RbClO4 (Pnma)
functional: HSE
computed smallest direct gap: 7.87 eV

NaTi3N4 (Pmmm)
functional: r²SCAN
magnetic moment per atom: 0.00 μ_B/atom

BiSbOS<sub>2</sub> (P2<sub>1</sub>/m)
functional: r²SCAN+rVV10
mass per unit volume: 6.48 g/cc
E<sub>hull</sub> (compound itself excluded from the hull): 19 meV/atom
cohesive energy (E<sub>coh</sub>): 3.61 eV per atom

Pd<sub>2</sub>MnSn (Fm-3m)
functional: r²SCAN
cell volume per atom: 16.3 Å^3/atom
expt.: volume = 16.25 Å³/atom (diffraction)

calcium thiocyanate (C2/m), start: r²SCAN
functional: G0W0 from r²SCAN
lowest direct QP gap from one-shot GW starting from r2SCAN: 5.51 eV
lowest direct bandgap relative to the fundamental bandgap (one-shot GW from r2SCAN): 0.25 eV

BaPdHg (P-6m2)
functional: r²SCAN
E<sub>f</sub>: -0.62 eV per atom

La<sub>3</sub>Lu (Pm-3m)
functional: PBEsol, at 300 K with vibrations
atomic volume at 300 K with phonon contributions (PBEsol): 32.75 Å^3/atom

Ca<sub>3</sub>SbN (R-3m)
functional: r²SCAN
mass per unit volume: 3.60 g/cc
E<sub>hull</sub> (compound itself excluded from the hull): 34 meV/atom
cohesive energy (E<sub>coh</sub>): 3.98 eV per atom

Tl<sub>2</sub>CdGeTe<sub>4</sub> (I-42m)
functional: r²SCAN+rVV10
E<sub>f</sub>: -0.33 eV per atom

HfGePo (P4/nmm)
functional: rev-vdW-DF2
magnetic moment per atom: 0.00 μ_B/atom

lead iodide (Pmma)
functional: r²SCAN+rVV10
ε(0): 16.5
expt.: PbI2 (P-3m1): static permittivity = 20.8 (at 0.5 to 1 MHz)

PbS2 (I4/mcm)
functional: r²SCAN+rVV10
computed band gap: 0.18 eV

MoTeSO<sub>8</sub> (P3m1)
functional: r²SCAN+D4
magnetic moment per atom: 0.00 μ_B/atom

Zr3Te2 (I4/mmm)
functional: linear response in PBEsol
electron-phonon interaction constant λ: 0.30

BaYbCdSb<sub>2</sub> (Cmc2<sub>1</sub>)
functional: r²SCAN+rVV10
cell volume per atom: 32.2 Å^3/atom

Sr3B2Se6 (R-3c)
functional: r²SCAN+rVV10
E<sub>f</sub>: -1.34 eV per atom

gallium phosphate (Cc)
functional: r²SCAN
ε(0): 4.5
expt.: GaPO4 (P3121): static permittivity = 6.1 (along a, constant stress)

Zn<sub>2</sub>VO<sub>3</sub>(IO<sub>4</sub>) (Pc)
functional: r²SCAN
cell volume per atom: 13.0 Å^3/atom
expt.: volume = 12.99 Å³/atom (293 K, diffraction)

Rb<sub>2</sub>CuIrF<sub>6</sub> (Fm-3m)
functional: HSE
computed band gap: 2.43 eV

YRhH<sub>4</sub> (C2/m)
functional: r²SCAN
cell volume per atom: 9.3 Å^3/atom

K<sub>2</sub>MgPd<sub>2</sub> (P4/nmm)
functional: r²SCAN
avg. imaginary dielectric constant from band-to-band transitions (800–2500 nm): 10.7
volume-normalized absorption cross-section of a small spherical particle in water, averaged over λ = 700–1350 nm: 14.3 μm² per μm³
volume-normalized absorption cross-section of a small spherical particle in water, averaged over λ = 400–700 nm: 66.1 μm² per μm³

calcium scandium silicate (Ia-3d)
functional: r²SCAN
ε(0): 10.8

dreyerite (bismuth vanadate), share: 15
functional: HSE06 with 15% exact exchange
HSE06 bandgap (15% HF exchange): 3.27 eV

NbSbS<sub>2</sub> (P-6m2)
functional: vdW-DF-cx
mass per unit volume: 5.64 g/cc
E<sub>hull</sub> (compound itself excluded from the hull): 13 meV/atom
electronic density of states at the Fermi level N(E<sub>F</sub>): 0.22 per eV per atom